Y2Zn4GaAl3 (space group P-4m2), Sn substituting for Ga, 1 in 4 by DFT (r2SCAN) -> lattice constant a 4.117 Å, lattice constant c 10.86 Å, mean distance from the doped site to its 4 nearest neighbours 2.673 Å, change in volume per atom 1.208 %
Th2NBiO (space group I-4m2) by DFT (PBEsol) -> lattice constant a 4.052 Å, lattice constant c 12.84 Å, density 11.07 g/cm³, mean distance to the nearest neighbour 2.585 Å, shortest distance between two atoms 2.356 Å
ReGaSi (space group P4/nmm) by DFT (r2SCAN) -> lattice constant a 3.189 Å, lattice constant c 8.025 Å, density 11.56 g/cm³, mean distance to the nearest neighbour 2.566 Å, shortest distance between two atoms 2.528 Å [experimental value: a = 3.194, c = 8.054 Å (primitive tetragonal, ordered MoSi2-related, single crystal, 300 K, single-crystal X-ray diffraction)]
VSnS2Se2 (space group P2/m) by rev-vdW-DF2 -> lattice constant a 5.713 Å, lattice constant b 3.480 Å, lattice constant c 6.535 Å, density 5.008 g/cm³, mean distance to the nearest neighbour 2.474 Å, β of the conventional cell 91.39 °
monoclinic ordered Hf0.25Ti0.75O2 (space group Cm), Nb(Ti) defect (site 2 of 3), 1 of 9 replaced by DFT (r2SCAN) -> lattice constant a 10.57 Å, lattice constant b 3.862 Å, lattice constant c 7.692 Å, mean distance from the doped site to its 6 nearest neighbours 1.994 Å, change in volume per atom 1.081 %
CsRb2OsO4 (space group I-4m2), Rh substituting for Os, 1 in 4 by DFT (r2SCAN) -> lattice constant a 6.593 Å, lattice constant c 7.899 Å, mean distance from the doped site to its 4 nearest neighbours 1.910 Å, change in volume per atom 1.494 %
tetragonal Hg2GeSe4 (space group I-4), Ga(Hg) defect (site 2 of 2), 1 of 10 replaced by DFT (r2SCAN) -> lattice constant a 5.808 Å, lattice constant c 11.30 Å, mean distance from the doped site to its 4 nearest neighbours 2.453 Å, change in volume per atom 0.069 %
orthorhombic Ca-Cu-In compound CaCuIn2 (space group Cmcm) by DFT (PBEsol) -> lattice constant a 4.369 Å, lattice constant b 10.61 Å, lattice constant c 7.430 Å, density 6.426 g/cm³, mean distance to the nearest neighbour 2.764 Å, shortest distance between two atoms 2.684 Å [experimental value: a = 4.442, b = 10.68, c = 7.449 Å (diffraction, on the paper's own axes)]
hexagonal WMoSSe3 (space group P-6m2), Nb(Mo) defect, 1 of 6 replaced by r2SCAN+rVV10 -> lattice constant a 3.281 Å, lattice constant c 25.81 Å, mean distance from the doped site to its 6 nearest neighbours 2.558 Å, change in volume per atom 0.323 %
monoclinic Hf4Zr2CN5 (space group C2/m), As(N) defect (site 2 of 3), 1 of 15 replaced by DFT (r2SCAN) -> lattice constant a 5.671 Å, lattice constant b 9.808 Å, lattice constant c 5.668 Å, mean distance from the doped site to its 6 nearest neighbours 2.490 Å, change in volume per atom 3.833 %
rhombohedral Hf2InC (hafnium indium carbide) (space group R3m), Ti(Hf) defect (site 1 of 2), 1 of 14 replaced by DFT (r2SCAN) -> lattice constant a 3.293 Å, lattice constant c 22.28 Å, mean distance from the doped site to its 3 nearest neighbours 2.158 Å, change in volume per atom -0.963 %
monoclinic Nb-Ru compound Nb4Ru (space group C2/m) by DFT (r2SCAN) -> lattice constant a 13.11 Å, lattice constant b 4.497 Å, lattice constant c 2.913 Å, density 9.232 g/cm³, mean distance to the nearest neighbour 2.715 Å, β of the conventional cell 98.04 °
monoclinic MgZnSSe (space group Pm) by DFT (r2SCAN) -> lattice constant a 5.674 Å, lattice constant b 3.997 Å, lattice constant c 8.002 Å, β of the conventional cell 90.04 °
orthorhombic In4GeSb2S (space group Fmm2) by DFT (r2SCAN) -> lattice constant a 8.926 Å, lattice constant b 8.932 Å, lattice constant c 12.65 Å, density 5.319 g/cm³, mean distance to the nearest neighbour 2.690 Å, mean distance from S to its 4 nearest neighbours 2.696 Å
orthorhombic sodium cobalt fluoride NaCoF3 (space group Cmcm) by hybrid DFT (HSE06) (remark: doubtful: the run may have ended in a false, metastable or unconverged electronic or spin state) -> lattice constant a 3.058 Å, lattice constant b 10.21 Å, lattice constant c 7.450 Å
trigonal lead mercury sulfide PbHgS2 (space group P3m1) by hybrid DFT (HSE06) -> lattice constant a 4.182 Å, lattice constant c 7.104 Å, density 7.284 g/cm³, mean distance to the nearest neighbour 2.615 Å, mean distance from S to its 3 nearest neighbours 2.656 Å